According to DFT-r2SCAN, orthorhombic Al6Cr [Cmcm] has a G of 56 GPa and an E of 139 GPa.
According to DFT-r2SCAN, orthorhombic AsCuSe [Pnma] has a lowest antisite pair formation energy of 1.51 eV.
In experiments on Bi2HgS4 (C2/m), the band gap is 1.41 eV (powder, diffuse reflectance). According to DFT-HSE06, grumiplucite (Bi2HgS4) [C2/m] has a calculated band-gap energy of 1.70 eV.
At the r²SCAN+rVV10 level, monoclinic AgBa2O8P2 [C2/m] shows a volume per atom of 16.4 Å3/atom.
At the DFT-r2SCAN level, monoclinic C3Nb2Tc2 [C2/m] shows a ρ of 8.31 g cm⁻³, a cohesive energy per atom of 7.17 eV atom⁻¹ and a density of states at the Fermi level of 0.457 per eV per atom.
According to r²SCAN+rVV10, trigonal tungsten sulfoselenide [P-3m1] has a G of 40 GPa and an E of 98 GPa.
According to r²SCAN+U+rVV10, rhombohedral B2NiO6Pb [R-3] has a volume per atom of 9.9 Å3/atom.
At the r²SCAN+U level, monoclinic Ca2O5W [P2_1/c] shows a ρ of 5.55 g cm⁻³ and a formation energy with respect to competing phases of 39 meV per atom.
According to DFT-r2SCAN, Sr3O(CO4) [I4/mcm] has a volume per atom of 12.9 Å3/atom.
According to DFT-r2SCAN, a cubic Ag4CdPm(210) slab [F-43m] has a surface energy σ of 1.11 J/m².
At the DFT-r2SCAN level, tetragonal C2HfZr [P4/nmm] shows a G of 183 GPa and an E of 437 GPa.
According to r²SCAN+rVV10, rhombohedral Ge4Se3Te [R3m] has a volume per atom of 24.5 Å3/atom.
According to DFT-r2SCAN, a tetragonal AsSe2SiZr2(001) slab [P-4m2] has a work function φ of 4.62 eV.
According to r²SCAN+rVV10, rhombohedral Ni2ScSn2Ti [R3m] has a formation energy from the elements of -0.62 eV atom⁻¹.
At the DFT-r2SCAN level, Mn3Pd [P-4m2] shows a formation energy from the elements of -0.27 eV atom⁻¹.
At the r²SCAN+rVV10 level, monoclinic CaLaN4 [C2] shows a volume per atom of 13.7 Å3/atom.
At the DD-r²SCANH with spin-orbit coupling level, double perovskite BiLaO6Sr2 shows an energy by which the lowest direct gap exceeds the band gap with the DD-r2SCANH functional of 0.47 eV.
According to DFT-HSE06, rhombohedral neodymium sulfide iodide [R-3m] (remark: 4f levels left out) has a calculated band-gap energy of 3.27 eV.
According to a hydrogen-like model (on r²SCAN's band mass), Mg in an interstitial position in tetragonal Be2P4SiSn [I-4] (remark: a hydrogen-like estimate) has a donor level below the CBM of 0.04 eV and a deepest defect level measured from the nearest band edge of 0.16 eV.
In experiments on CuFSSr (P4/nmm), the band gap is 3.1 eV. According to DFT-HSE06, tetragonal CuFSSr [P4/nmm] has a calculated band-gap energy of 2.96 eV.
At the r²SCAN+rVV10 level, monoclinic In15P8RuSb8 [C2] shows a ρ of 5.43 g cm⁻³, a formation energy with respect to competing phases of 102 meV per atom, a cohesive energy per atom of 3.23 eV atom⁻¹ and a density of states at the Fermi level of 0.17 per eV per atom.
At the DFT-r2SCAN level, the (0001) surface of Pt3Tl2 [P63/mmc] shows a work function φ of 4.22 eV.
According to DFT-HSE06, monoclinic Cr3LiO8 [C2/m] has a highest magnetic moment on any atom of 2.39 Bohr magnetons, a magnetization of 0.00 T and a FM stabilisation energy against the most favourable competing order of -3 meV per magnetic atom.
At the DFT-r2SCAN level, orthorhombic HScSn [Cmcm] shows a formation energy from the elements of -0.45 eV atom⁻¹.
At the DFT-r2SCAN level, orthorhombic CoHf6N4 [Cmcm] shows a ρ of 13.42 g cm⁻³, a formation energy with respect to competing phases of 1 meV per atom, a cohesive energy per atom of 7.15 eV atom⁻¹ and a density of states at the Fermi level of 0.32 per eV per atom.
At the the study of a defect (r²SCAN, against HSE06's band edges) level, interstitial C in orthorhombic ZnGeN2 [Pna21] shows a defect formation energy at mid-gap under the most favorable growth conditions of 4.57 eV and an interstitial E_f at EF = Eg/2 (elemental chemical potential) of 4.57 eV.
At the r²SCAN+rVV10 level, rhombohedral Cu17Sn2 [R-3m] shows a net magnetic moment μ of 0.00 μB per atom.
According to DFT-r2SCAN, a tetragonal B2N3Ni2Tb3(001) slab [I4/mmm] has an adsorption energy of intact CH4 (r²SCAN) of -0.12 eV.
At the DFT-r2SCAN level, tetragonal PbPd9Ti2 [P4/mmm] shows a formation energy from the elements of -0.55 eV atom⁻¹.
At the DFT-r2SCAN level, a neutral Ni monovacancy in orthorhombic K2NiP2 [Cmcm] (Ni-rich) shows a defect formation energy of 1.36 eV.
According to DFT-r2SCAN, monoclinic La3O10Os2 [C2/m] has a ρ of 8.04 g cm⁻³, a formation energy with respect to competing phases of -32 meV per atom and a cohesive energy per atom of 6.30 eV atom⁻¹.
According to r²SCAN+rVV10, monoclinic GeSe6Si2 [C2/c] has a bulk modulus K of 27 GPa.